{"compound": "erniggliite (Tl2As2SnS6)", "system": "(0001) in-plane biaxial strain of -2.4%", "method": "DFT-LDA", "calculated direct band gap [eV]": 1.181, "observed": "unstrained Tl2As2SnS6 (P-3): optical gap = 1.68 eV (at an unstated temperature, by diffuse reflectance)"}
{"compound": "CrTlRbF6", "space_group": "Imma", "method": "PBE+U", "a-axis lattice constant [Å]": 7.595, "b lattice parameter [Å]": 7.934, "lattice parameter c [Å]": 10.54}
{"compound": "ilmenite SnCdO3", "system": "(0001) in-plane biaxial strain of -1%", "method": "DFT (PBEsol)", "(0001) out-of-plane strain [%]": 1.125}
{"compound": "CuO", "space_group": "P42/mmc", "system": "uniaxial strain ε = -0.75% along [001]", "method": "DFT (PBE)", "a-axis lattice constant [Å]": 2.962, "lattice parameter c [Å]": 5.121, "crystal density [g/cm3]": 5.879, "nearest-neighbor distance averaged over all atoms [Å]": 1.958, "minimum first-shell coordination distance d_min of Cu [Å]": 1.958, "maximum distance from Cu to its first-shell neighbors [Å]": 1.958, "observed": "unstrained CuO (monoclinic, C2/c): density = 6.45 g/cm³ (293 K)"}
{"compound": "VCs2O3", "space_group": "Cmcm", "method": "DFT (r2SCAN)", "highest spin magnetic moment among all atomic sites [Bohr magnetons]": 1.040}
{"compound": "fcc Co", "method": "AM05", "net magnetic moment μ [Bohr magnetons per atom]": 1.58, "observed": "saturation moment per atom = 1.7 μB (close-packed cubic)"}
{"compound": "AlBSb2", "space_group": "Pmma", "method": "rev-vdW-DF2", "V/N [Å3/atom]": 26.2}
{"compound": "gamma AlTi", "method": "EAM (force field)", "V/N [Å3/atom]": 16.7}
{"compound": "ZnCa3O4", "space_group": "Pmm2", "method": "DFT (PBEsol)", "remark": "doubtful", "reciprocal of the direction-averaged inverse hole effective mass [m_0]": 1.415}
{"compound": "RbKSeBr6", "space_group": "P42/mmc", "method": "MACE-MPA-0 (machine-learned potential)", "V/N [Å3/atom]": 35.2}
{"compound": "Sn3HfO8", "space_group": "C222", "system": "-2.25% biaxial (001) strain at constant perpendicular cell length", "method": "mBJ", "me* [m_0]": 0.43}
{"compound": "2H-WSSe", "space_group": "P63mc", "system": "+2% biaxial strain in the (0001) plane", "method": "PET-OMat-S+D3(BJ) (machine-learned potential)", "lowest optical-branch frequency at the BZ center (negative for an imaginary mode) [cm-1]": 23.73}
{"compound": "GaIn2", "space_group": "P-62m", "method": "DFT-LDA", "V/N [Å3/atom]": 22.4}
{"compound": "Cd2BaCSe", "space_group": "P3m1", "method": "DFT (PBE)", "calculated energy gap [eV]": 0.00}
{"compound": "4H-SiC", "space_group": "P63mc", "system": "at 4 GPa", "method": "DFT (PBEsol)", "remark": "without LO-TO splitting", "top zone-centre optical mode [cm-1]": 923, "observed": "SiC (3C (zinc blende), F-43m) at ambient pressure: highest zone-centre phonon = 797.5 cm⁻¹ (292 K, FTIR reflectance)"}
{"compound": "ordered In0.5Ga1.5O3", "space_group": "Cm", "system": "uniaxial strain ε = -1% along [001]", "method": "DFT (PBE)", "maximum distance from In to its first-shell neighbors [Å]": 2.061, "mean lateral strain ε_lat [%]": 0.467}
{"compound": "Ni12Lu2As7", "space_group": "P-6", "method": "DFT (PBE)", "V/N [Å3/atom]": 13.6}
{"compound": "dwornikite (H2NiSO5)", "method": "DFT (PBE)", "V/N [Å3/atom]": 9.8, "observed": "volume = 9.50 Å³/atom (diffraction)"}
{"compound": "Ga3InSe3S", "space_group": "P3m1", "method": "r²SCAN+rVV10", "elastic constant C13 [GPa]": 11.17, "elastic constant C33 [GPa]": 33.22, "elastic constant C44 [GPa]": 10.02}
{"compound": "κ-AlFe3C", "method": "LDA (VWN)", "density of states N(E) averaged over approximately EF ± 0.2 eV [states/eV per atom]": 1.165, "spin polarization near EF [%]": -44.08, "highest spin magnetic moment among all atomic sites [Bohr magnetons]": 0.479}
{"compound": "Ru", "space_group": "Im-3m", "method": "DFT (PBE)", "V/N [Å3/atom]": 14.2, "observed": "Ru (P63/mmc): volume = 13.55 Å³/atom (diffraction)"}
{"compound": "SnTlCsF6", "space_group": "P3m1", "method": "DFT-LDA", "remark": "doubtful: it relaxed to a cell whose proportions differ from the given one's by over 8%", "me* [m_0]": 0.91}
{"compound": "Sc3InN4", "space_group": "C2/m", "system": "at 4.5 GPa", "method": "DFT (PBE)", "remark": "without LO-TO splitting", "top zone-centre optical mode [cm-1]": 613}
{"compound": "Al3Hf3C5", "space_group": "P63/mmc", "method": "SevenNet-0 (machine-learned potential)", "formation energy from the elements [eV per atom]": -0.65}